Simulation summary

Calculations on Ga3 Lu1 (space group Pm-3m) with GGA-PBE yield a volume of 19 Å³ per atom. In experiments on Ga3 Lu1 (Pm-3m), the volume is 18.11 Å³/atom (diffraction).